First-principles data

PBEsol predicts that ZnY2Ge2 (P4/mbm, tetragonal) has an enthalpy of formation of -0.79 eV/atom.
r2SCAN predicts that MnFeO3 (Pnma) has an enthalpy of formation of -1.85 eV/atom.
PBE gives LuAuS2 (R-3m) an enthalpy of formation of -1.28 eV/atom.
In experiments on La2O3 (P-3m1), the formation enthalpy is -1794.2 kJ/mol (hexagonal). HSE06 predicts that hexagonal La2O3 (P-3m1) has an enthalpy of formation of -3.51 eV/atom.
PBE gives Ac2Cs3Br9 (P321, trigonal) an enthalpy of formation of -1.95 eV/atom.
r2SCAN predicts that V5LiO8 (Pmna, orthorhombic) has an enthalpy of formation of -2.58 eV/atom.
Measurements on CdSeO4 (phase not stated) find a formation enthalpy of -151.3 kcal/mol (298 K). r2SCAN predicts that CdSeO4 (Cmcm) has an enthalpy of formation of -0.99 eV/atom.
In the lab, LaAl2 (Fd-3m) shows a formation enthalpy of -36 kcal/mol, or -0.52 eV/atom (298 K). PBEsol gives MgCu2-type lanthanum dialuminide an enthalpy of formation of -0.50 eV/atom.
In experiments on LaCoO3 (R-3c), the formation enthalpy is -1232 kJ/mol (powder, 298.15 K, acid solution calorimetry). r2SCANh gives lanthanum cobalt oxide (P-1, triclinic) an enthalpy of formation of -2.62 eV/atom.
r2SCAN+rVV10 predicts that BaSe7O15 (Pm, monoclinic) has an enthalpy of formation of -1.01 eV/atom.
r2SCAN gives BaPdC2O6 (R-3, rhombohedral) an enthalpy of formation of -1.67 eV/atom.
r2SCAN predicts that RuMgEuH6 (F-43m, cubic) has an enthalpy of formation of -0.50 eV/atom.
r2SCAN+U gives CrNiO3 (P-1, triclinic) an enthalpy of formation of -1.71 eV/atom.
Experimentally, LiAlO2 (phase not stated) has a formation enthalpy of -284.5 kcal/mol. r2SCANh gives LiAlO2 (I41/amd) an enthalpy of formation of -2.96 eV/atom.
r2SCAN+rVV10 predicts that BaAs2O6 (P-31m) has an enthalpy of formation of -1.97 eV/atom.
r2SCAN predicts that WNb3O8 (P1, triclinic) has an enthalpy of formation of -2.60 eV/atom.
r2SCAN predicts that ScFeH4 (Cmcm) has an enthalpy of formation of -0.36 eV/atom.
PBE predicts that Cs2BeSiS4 (Fddd) has an enthalpy of formation of -1.17 eV/atom.
r2SCAN predicts that K2P3 (Fmmm) has an enthalpy of formation of -0.57 eV/atom.
Experimentally, SiAs2 (Pbam) has a formation enthalpy of -11.1 kJ/mol (298 K, direct synthesis drop calorimetry). r2SCAN+rVV10 gives SiAs2 (Pnnm) an enthalpy of formation of 0.04 eV/atom.
r2SCAN+D4 predicts that SbXeF7 (P2_1/m, monoclinic) has an enthalpy of formation of -1.85 eV/atom.
Experiment gives Ni3N (P6322) a formation enthalpy of 0.85 kJ/mol (298 K). r2SCAN gives trinickel nitride (R-3c, rhombohedral) an enthalpy of formation of 0.04 eV/atom.
r2SCAN+rVV10 gives LiNaTe (Pnma, orthorhombic) an enthalpy of formation of -1.17 eV/atom.
r2SCAN predicts that Na2ThF6 (P-62m) has an enthalpy of formation of -3.83 eV/atom.